{"compound": "YN", "space_group": "P63/mmc", "method": "AM05", "volume [Å³ per atom]": 16.8, "lab value": "YN (Fm-3m): volume 14.50 Å³/atom (diffraction)"}
{"compound": "orthorhombic CoSi", "space_group": "Pnma, no. 62", "system": "+0.5% uniaxial strain along [010]", "method": "optB86b-vdW", "theoretical band gap [eV]": 0.00}
{"compound": "orthorhombic LuNbO4", "space_group": "Cmcm, no. 63", "method": "GGA-PBEsol", "lowest optical phonon at the zone centre (negative if imaginary) [cm⁻¹]": 82.53, "mean electronic relative permittivity": 3.815, "long-wavelength refractive index (mean over directions)": 1.953}
{"compound": "Ir2CuAl", "space_group": "P4mm", "method": "HSE", "theoretical band gap [eV]": 0.00}
{"compound": "tetragonal WPtAu", "space_group": "I4mm, no. 107", "method": "GGA-PBEsol", "phonon-limited resistivity at 300 K [μΩ cm]": 16.2}
{"compound": "HgCd3SeTe3", "space_group": "P3m1", "method": "r²SCAN", "formation energy [eV per atom]": -0.51}
{"compound": "monoclinic InGa3Al2P6", "space_group": "Cm, no. 8", "method": "r²SCAN+SOC", "formation energy [eV per atom]": -0.56}
{"compound": "rhombohedral Ca2BiBr", "space_group": "R-3m, no. 166", "system": "+2% uniaxial strain along [0001], other dimensions held", "method": "HSE", "remark": "without LO-TO splitting", "highest zone-center phonon [cm⁻¹]": 198}
{"compound": "orthorhombic ScRhPtAu", "space_group": "Pmmm, no. 47", "method": "HSE", "bulk modulus [GPa]": 186}
{"compound": "orthorhombic ordered Ta2.5Nb1.5Au", "space_group": "Amm2, no. 38", "method": "BEEF-vdW", "density of states within about 0.4 eV of the Fermi level [states/eV per atom]": 0.991, "energy of mixing from Ta4Au and Nb4Au in the Fmmm structure [meV/atom]": -5.480}
{"compound": "tetragonal AgAuAl2Se4", "space_group": "I-4, no. 82", "method": "HISS+SOC", "electron effective mass [electron masses]": 0.16}
{"compound": "monoclinic Li2BaI4", "space_group": "C2/m, no. 12", "method": "r²SCAN", "remark": "doubtful: two programs disagree under PBEsol", "electron effective mass [electron masses]": 0.78}
{"compound": "trigonal CrCdInF6", "space_group": "P312, no. 149", "method": "GGA-PBEsol", "formation energy [eV per atom]": -2.22}
{"compound": "NiAs-type TiAs", "space_group": "P63/mmc", "system": "at 6 GPa", "method": "HSE", "theoretical band gap [eV]": 0.00}
{"compound": "tetragonal ordered Sc0.5Al0.5N", "space_group": "P4/mmm, no. 123", "system": "-1.2% biaxial strain in the (001) plane", "method": "PET-MAD-S 1.6 (machine-learned potential)", "energy relative to the unstrained cell [meV/atom]": 4.387, "mean in-plane stress, positive in tension [GPa]": -6.078}
{"compound": "PbTa2O6", "space_group": "P4/mmm", "method": "GGA-PBEsol", "remark": "doubtful", "hole mass (harmonic mean over directions) [m_e]": 1.209}
{"compound": "RhGaS", "space_group": "Pmn21", "method": "HSE", "formation energy [eV per atom]": -0.67}
{"compound": "monoclinic KSePS", "space_group": "Cc, no. 9", "method": "GGA-PBEsol", "static dielectric constant": 8.2}
{"compound": "orthorhombic Ti2GeSi2", "space_group": "Immm, no. 71", "method": "PET-OMat-S (machine-learned potential)", "lowest optical phonon at the zone centre (negative if imaginary) [cm⁻¹]": 108.1}
{"compound": "trigonal In2GaP2Sb", "space_group": "P3m1, no. 156", "method": "MS-B86bl", "formation energy [eV per atom]": -0.11}
{"compound": "LaAu4Zn", "space_group": "F-43m", "method": "r²SCAN+D3(BJ)", "density of states within about 0.2 eV of the Fermi level [states/eV per atom]": 0.540}
{"compound": "La2TlTe", "space_group": "Cmcm", "method": "HSE", "remark": "without LO-TO splitting", "highest zone-center phonon [cm⁻¹]": 147}
{"compound": "CaZn7O8", "space_group": "P3m1", "method": "r²SCAN", "static dielectric constant": 9.0}
{"compound": "rhombohedral B5Al2P4As3", "space_group": "R3m, no. 160", "method": "GGA-PBEsol", "bulk modulus [GPa]": 113}
{"compound": "CaBi2ZrO6", "space_group": "R3", "method": "LDA", "remark": "doubtful: it includes the strain energy of another functional's geometry", "formation energy [eV per atom]": -2.60}
{"compound": "monoclinic NaMg2InSe3S", "space_group": "Cm, no. 8", "method": "GGA-PBEsol", "electron effective mass [electron masses]": 0.21}
{"compound": "orthorhombic TiTa3Si2", "space_group": "Fmm2, no. 42", "system": "+1.5% biaxial strain in the (001) plane, other dimensions held", "method": "GGA-PBEsol", "density of states within about 0.2 eV of the Fermi level [states/eV per atom]": 0.625, "energy relative to the unstrained cell [meV/atom]": 10.45, "mean in-plane stress, positive in tension [GPa]": 6.849}
{"compound": "triclinic Na3InI5Cl", "space_group": "P1, no. 1", "method": "GGA-PBEsol", "transverse speed of sound in a polycrystal [km/s]": 1.139, "elastic Debye temperature [K]": 116.5}
{"compound": "trigonal HfWS2Te2", "space_group": "P3m1, no. 156", "method": "BEEF-vdW", "formation energy [eV per atom]": -0.65}
{"compound": "tetragonal MgY2ScN", "space_group": "P4/mmm, no. 123", "method": "r²SCAN+D3(BJ)", "theoretical band gap [eV]": 0.00}
{"compound": "monoclinic Zn4SSeTe2", "space_group": "Cm, no. 8", "method": "r²SCAN", "lowest optical phonon at the zone centre (negative if imaginary) [cm⁻¹]": 50.62}
{"compound": "orthorhombic HfV2Se4", "space_group": "Imma, no. 74", "method": "mBEEF", "magnetic moment [μB per atom]": 0.00}